{"formula": "Al2 As2 Ga1 P1", "sg": "P3m1", "case": "Sb_P defect (next to 1 Al and 3 Ga), 1 in 8", "xc": "HISS+SOC", "calculated widest DOS gap near the Fermi level E_F [eV]": 1.928, "calculated energy of the lowest unoccupied state relative to the highest occupied state [eV]": 1.928}
{"formula": "rhombohedral BTO", "case": "Mo_Ti defect, 1 in 7", "xc": "WC", "remark": "doubtful: it includes the strain energy of another functional's geometry", "substitution energy [eV]": 3.76}
{"formula": "barium strontium platinum silicide BaSrPtSi", "sg": "R3m", "xc": "r²SCAN", "cell length a [Å]": 4.326, "lattice constant c [Å]": 25.95, "D_calc [g/cm3]": 5.306, "nearest-neighbor distance averaged over all atoms [Å]": 2.880, "shortest interatomic distance [Å]": 2.498}
{"formula": "Al1 In2 Ir2 Ni1 Ti3", "sg": "Amm2", "case": "(010) surface plane, 12.6 Å film", "xc": "r²SCAN-L", "density of electronic states g(E) within roughly 0.2 eV on either side of the Fermi level [states/eV per atom]": 0.738}
{"formula": "MnCo8 intermetallic", "sg": "I4/mmm", "case": "(001) surface plane, 3.5 Å film", "xc": "PBEsol+DMFT", "maximum long-time d-shell magnetic moment in the paramagnetic phase [μB]": 3.940, "largest instantaneous d-shell magnetic moment [μB]": 4.018}
{"formula": "magnesium iridium germanide MgIrGe", "sg": "P-62m", "case": "Al_Ge defect (next to 3 Ir and 6 Mg), 1 in 9", "xc": "r²SCAN", "substitution energy [eV]": 0.14}
{"formula": "zirconium platinum nitride Zr3PtN", "sg": "Cmcm", "xc": "GGA-PBEsol", "remark": "without LO-TO splitting", "highest-frequency Γ mode without LO–TO splitting [cm^-1]": 494}
{"formula": "lanthanum gold germanide LaAu3Ge", "sg": "Cm", "case": "(010) surface plane, 13.0 Å film", "xc": "HSE06", "density of electronic states g(E) within roughly 0.2 eV on either side of the Fermi level [states/eV per atom]": 0.374}
{"formula": "Mg5Sb", "sg": "Cmmm", "xc": "HSE06", "density of electronic states g(E) within roughly 0.2 eV on either side of the Fermi level [states/eV per atom]": 0.352}
{"formula": "niobium nickel silicide Nb2NiSi2", "sg": "Immm", "case": "vanadium replacing niobium, 12.5% V", "xc": "HSE06", "density of electronic states g(E) within roughly 0.4 eV on either side of the Fermi level [states/eV per atom]": 0.246}
{"formula": "tantalum tungsten gallium boride Ta2W4Ga7B", "sg": "C2", "xc": "GGA-PBEsol", "cell volume per atom [Å^3/atom]": 14.7}
{"formula": "LaNi3Zn2", "case": "(110) film, about 12 Å thick (on the ordered crystal's own axes), with Pt for the outermost Ni", "xc": "r²SCAN", "density of electronic states g(E) within roughly 0.2 eV on either side of the Fermi level [states/eV per atom]": 0.575}
{"formula": "C2Sn5Pb", "sg": "Pmm2", "xc": "r²SCAN", "D_calc [g/cm3]": 6.651, "nearest-neighbor distance averaged over all atoms [Å]": 2.218, "cell length a [Å]": 3.777, "cell length b [Å]": 8.346, "lattice constant c [Å]": 6.531, "avg. NN distance (Pb) [Å]": 2.370}
{"formula": "ZrTiSn intermetallic", "sg": "P-62m", "xc": "HSE06", "calculated E_g [eV]": 0.00}
{"formula": "CoNi2 intermetallic", "case": "(001) film, about 10 Å thick, with Si for the outermost Ni", "xc": "PBEsol+DMFT", "maximum long-time d-shell magnetic moment in the paramagnetic phase [μB]": 1.058, "largest instantaneous d-shell magnetic moment [μB]": 1.677, "quasiparticle mass enhancement factor m*/m_b": 2.659}
{"formula": "strontium nitride fluoride", "case": "(001) film, about 13 Å thick, with Cl for the outermost F", "xc": "r²SCAN", "valence band maximum below the vacuum level [eV]": 3.28}
{"formula": "Rh12CoNi3 intermetallic", "sg": "P4/mmm", "xc": "GGA-PBEsol", "density of electronic states g(E) within roughly 0.4 eV on either side of the Fermi level [states/eV per atom]": 1.454, "spin polarization ratio near the Fermi energy [%]": -2.06, "shear modulus (VRH average) [GPa]": 142.1, "Hill-averaged Young's modulus [GPa]": 361.9, "stiffness matrix element C11 [GPa]": 401.9, "stiffness matrix element C12 [GPa]": 198.2}
{"formula": "manganese bismuth vanadium oxide MnBiVO5", "sg": "P1", "case": "Ag_Mn defect, 1 in 4", "experiment": "undoped MnBiVO5 (P-1): band gap 1.8 eV (powder, diffuse reflectance)", "xc": "DD-r²SCANH", "calculated widest DOS gap near the Fermi level E_F [eV]": 2.759, "calculated energy of the lowest unoccupied state relative to the highest occupied state [eV]": 2.759, "total magnetic moment per cell [μB]": 4, "maximum spin magnetic moment on a single atom [μB]": 4.392}
{"formula": "MgZn5O6", "sg": "C2/m", "case": "(100) surface, 19.1 Å film", "xc": "EV93", "conduction band minimum below the vacuum level [eV]": 3.11}
{"formula": "Ca2 Co4 Ge3 P1", "sg": "P4mm", "xc": "MACE-MPA-0 (machine-learned potential)", "ΔE_f [eV per atom]": -0.58}
{"formula": "α-Ga2O3", "sg": "R-3c", "case": "(0001) surface, 6.7 Å film", "experiment": "Ga2O3 (C2/m): electron affinity 4 eV (approximate)", "xc": "HSE06@PBE", "conduction band minimum below the vacuum level [eV]": 3.47}
{"formula": "Ga1 Se2 Te1 Y4", "sg": "P2/m", "case": "neutral V_Te defect, 32-atom cell", "xc": "r²SCAN", "density of electronic states g(E) within roughly 0.4 eV on either side of the Fermi level [states/eV per atom]": 0.385}
{"formula": "MgYAg6 intermetallic", "sg": "C2/m", "case": "Hf_Y defect, 1 in 4", "xc": "r²SCAN", "cell length a [Å]": 9.407, "cell length b [Å]": 4.170, "lattice constant c [Å]": 8.430, "average of the 12 shortest interatomic distances from the doping site [Å]": 2.946, "relative change in mean atomic volume [%]": -1.493}
{"formula": "Cs2HfCl4Br2", "sg": "C2/m", "xc": "OFR2", "remark": "doubtful", "hole effective mass (harmonic mean over directions) [m0]": 3.363}